## 2H-copper scandium oxide
HSE06 results
theoretical band gap: 3.66 eV
measured: CuScO2 (phase not stated): optical gap = 3.3 eV

## NaLiYScSeS$_{3}$ in R3m, rhombohedral
Meep, on r²SCAN with the gap of HSE06 results
wire grid's extinction ratio at 193 nm: 56.5 dB
wire grid's transmittance at 193 nm: 28 %

## V$_{2}$SiO$_{4}$ in Fd-3m, cubic, temperature: 600
Boltzmann equation in the hybrid HSE06 results
remark: without scattering by spins
mean lattice thermal conductivity in HSE06 at 600 K: 14.0 W/(m K)
lattice thermal conductivity in its worst direction at 600 K by the Boltzmann equation in HSE06: 13.98 W/(m K)
ratio of the best direction's lattice thermal conductivity to the worst's at 600 K by the Boltzmann equation in HSE06: 1.00

## NaBi$_{3}$Se$_{5}$ in C2/m, monoclinic
r²SCAN+rVV10 results
lowest optical vibration: 16 cm⁻¹
highest vibration at Γ, with the longitudinal shift: 246 cm⁻¹

## cubic perovskite strontium cobaltate in Pm-3m, cubic
r2SCAN results
net magnetic moment: 0.57 μB/atom
measured: saturation moment per atom = 0.5 μB (cubic perovskite)

## Li$_{2}$AuTaTe$_{4}$ in P-42m, tetragonal, compare: mixture
RPBE against the same mixture relaxed again results
energy in RPBE above the mixture of its competing phases: -13 meV per atom

## PdPtS$_{3}$ in P-1, triclinic
r²SCAN+rVV10 results
net magnetic moment: 0.00 μB/atom

## yttrium monoaluminate in P6$_{3}$cm, hexagonal, temperature: 300
Boltzmann equation in PET-MAD, on a structure that the potential relaxed and DFT didn't results
share of the lattice thermal conductivity that is tunnelling between modes at 300 K by the Boltzmann equation in a learned potential: 7.00 %
share of the heat-carrying phonons' scattering that is by four-phonon collisions at 300 K by the Boltzmann equation in a learned potential: 3.0 %
free path beyond which half of the heat is carried at 300 K by the Boltzmann equation in a learned potential: 32.5 nm
lattice thermal conductivity along a at 300 K by the Boltzmann equation in a learned potential: 7.77 W/(m K)
lattice thermal conductivity along b at 300 K by the Boltzmann equation in a learned potential: 7.77 W/(m K)
lattice thermal conductivity along c at 300 K by the Boltzmann equation in a learned potential: 11.32 W/(m K)
measured: YAlO3 (orthorhombic, Pnma): thermal conductivity = 11 W/(m K)

## RbTlGa$_{2}$Te$_{3}$(131) surface in C2/m, monoclinic
r²SCAN+rVV10 results
ionization energy: 4.29 eV

## Li$_{2}$Cu$_{5}$S$_{5}$ in R3m, rhombohedral
r2SCAN results
shear modulus: 21 GPa
Young's modulus: 56 GPa

## Be$_{2}$PtS$_{3}$ in P-4m2, tetragonal
Boltzmann equation in r²SCAN results
share of the lattice thermal conductivity that is tunnelling between modes at 300 K by the Boltzmann equation in r2SCAN: 0.52 %
ratio of the best direction's lattice thermal conductivity to the worst's at 300 K by the Boltzmann equation in r2SCAN: 7.01
lattice thermal conductivity in its worst direction at 300 K by the Boltzmann equation in r2SCAN: 8.59 W/(m K)
mean width of the phonons, as a share of their frequency, at 300 K by the Boltzmann equation in r2SCAN: 0.30 %
mean lattice thermal conductivity in r2SCAN at 300 K: 43.0 W/(m K)

## Mo$_{4}$RuSi$_{3}$(101) surface in I4/mcm, tetragonal
r2SCAN results
work function: 4.66 eV

## ZnBe$_{3}$Te$_{4}$(331) surface in P-43m, cubic
r²SCAN+rVV10 results
surface energy: 0.67 J/m2

## Mn4GeSi3 in R3, (01-12) surface
r2SCAN results
surface energy: 1.56 J/m2

## Ca$_{2}$TiNbO$_{6}$ in P2$_{1}$/c, monoclinic
r²SCAN+rVV10 results
spin polarisation of the current, negative for the minority spin: 0.00 %
root-mean-square Fermi velocity: 4.12 10⁵ m/s
lowest plasma frequency of any direction: 3.08 eV
resistivity times mean free path: 20.0 10⁻¹⁶ Ω m²
resistivity times mean free path, along the best axis: 18.7 10⁻¹⁶ Ω m²
resistivity times mean free path, along the worst axis: 21.3 10⁻¹⁶ Ω m²

## BeGa$_{2}$O$_{4}$ in I-42d, tetragonal, temperature: 300
r2SCAN results
lattice thermal conductivity along c at 300 K by the Boltzmann equation in r2SCAN: 26.37 W/(m K)

## TbReCo in P3m1
r2SCAN results
density: 13.05 g/cm³
energy above competing phases: 67 meV/atom
states at Fermi level: 0.74 per eV per atom

## TiCu3Si2 in P4/nmm, spin-orbit: if heavy
r2SCAN results
resistivity at 300 K of a square wire 8 nm wide in r2SCAN, with any correction for spin-orbit coupling: 27.4 μΩ cm

## YZr$_{3}$N$_{4}$ in Pm-3m, cubic
r2SCAN results
density: 6.90 g/cm³
energy above competing phases: 51 meV/atom
cohesive energy: 6.96 eV/atom
states at Fermi level: 0.28 per eV per atom

## antimony arsenide in Pnma, orthorhombic, temperature: 300, bands: hse06, carriers: electrons, doping: 19
phonons at Γ and the response to a field (r²SCAN) results
static permittivity, as AMSET was given it: 17.8
polar phonon's effective energy: 22 meV

## zinc(II) sulfide in F-43m, cubic, temperature: 300
Boltzmann equation in PET-MAD, on a structure that the potential relaxed and DFT didn't results
share of the lattice thermal conductivity that is tunnelling between modes at 300 K by the Boltzmann equation in a learned potential: 1.19 %
share of the heat-carrying phonons' scattering that is by four-phonon collisions at 300 K by the Boltzmann equation in a learned potential: 23.4 %
free path beyond which half of the heat is carried at 300 K by the Boltzmann equation in a learned potential: 411.7 nm
lattice thermal conductivity along a at 300 K by the Boltzmann equation in a learned potential: 44.33 W/(m K)
lattice thermal conductivity along b at 300 K by the Boltzmann equation in a learned potential: 44.33 W/(m K)
lattice thermal conductivity along c at 300 K by the Boltzmann equation in a learned potential: 44.33 W/(m K)
measured: thermal conductivity = 27 W/(m K) (cubic, single crystal, undoped), thermal conductivity = 26.4 W/(m K) (zincblende, 273 K, mineral)

## AlTi$_{3}$V$_{2}$N$_{3}$ in P4/mmm, tetragonal
r2SCAN results
formation energy: -1.35 eV/atom

## La2GeI2 in R-3m
HSE06 results
theoretical least direct gap: 0.79 eV

## CdBi$_{2}$ in Pa-3, cubic
r²SCAN+rVV10 results
density: 9.49 g/cm³
energy above competing phases: 150 meV/atom
cohesive energy: 1.99 eV/atom
states at Fermi level: 0.44 per eV per atom

## Na$_{6}$CaPdSc$_{2}$O$_{8}$ in P-1, triclinic
r²SCAN+rVV10 results
density: 3.57 g/cm³
energy above competing phases: 37 meV/atom
cohesive energy: 4.80 eV/atom

## HgGa$_{2}$Si$_{6}$Se$_{2}$ in R-3m, rhombohedral
HSE06 with spin-orbit coupling where it matters, over all directions results
mean electron effective mass: 0.34 m_e

## RbAsCl6 in F-43m
DD-RSH-CAM with spin-orbit coupling results
theoretical excess of the least direct gap over the band gap by DD-RSH-CAM: 0.00 eV

## LuB3O6 in Ibam
r2SCAN results
formation energy: -2.92 eV/atom

## BaAl4GeTe8 in C2
HSE06 results
theoretical least direct gap: 2.33 eV
theoretical band gap with spin-orbit coupling: 1.91 eV

## calcium carbonate(30-1) surface in C2, monoclinic
r2SCAN results
surface energy: 0.45 J/m2
measured: CaCO3 (R-3c): surface energy = 0.23 J/m² (experimental)

## Ni2SiO6 in P-31m
r²SCAN+U+rVV10 results
density: 5.52 g/cm³
energy above competing phases: 310 meV/atom

## AuO in P2$_{1}$/c, monoclinic, gap: G0W0, wavelength: 193, period: 100, width: 30, height: 150
Meep, on r²SCAN with the gap of G0W0@r²SCAN results
wire-grid extinction ratio at 193 nm: 36.4 dB
wire-grid transmittance at 193 nm: 28 %